Calculated properties

Formula & Symmetry & Case & Method & Volume [Å³/atom] & measured \\
\hline
SrNa2Se2 & P-3m1, No. 164 & -1% biaxial strain in the (11-20) plane & r2SCAN & 27.3 & - \\
NiAs-type SnIr & P63/mmc, No. 194 & +1.5% biaxial strain in the (11-20) plane & HSE06 & 19.4 & unstrained SnIr (P63/mmc): volume = 19.05 Å³/atom (diffraction) \\
InWOBr4 & C2/m, No. 12 & -3% biaxial strain in the (100) plane & rev-vdW-DF2 & 24.8 & - \\
BiMgKI6 & P312, No. 149 & +0.5% biaxial strain in the (0001) plane & r2SCAN & 44.5 & - \\
CuIr & Pm-3m, No. 221 & - & r2SCAN & 12.9 & - \\
HgAg2SiSTe3 & Cm, No. 8 & - & r2SCAN & 29.4 & - \\
SnBa2Te3 & C2/c, No. 15 & +1.5% biaxial strain in the (001) plane & HSE06 & 41.5 & - \\
SnAu & R-3m, No. 166 & - & PET-MAD-S 1.6 (machine-learned potential) & 23.1 & SnAu (P63/mmc): volume = 22.35 Å³/atom (diffraction) \\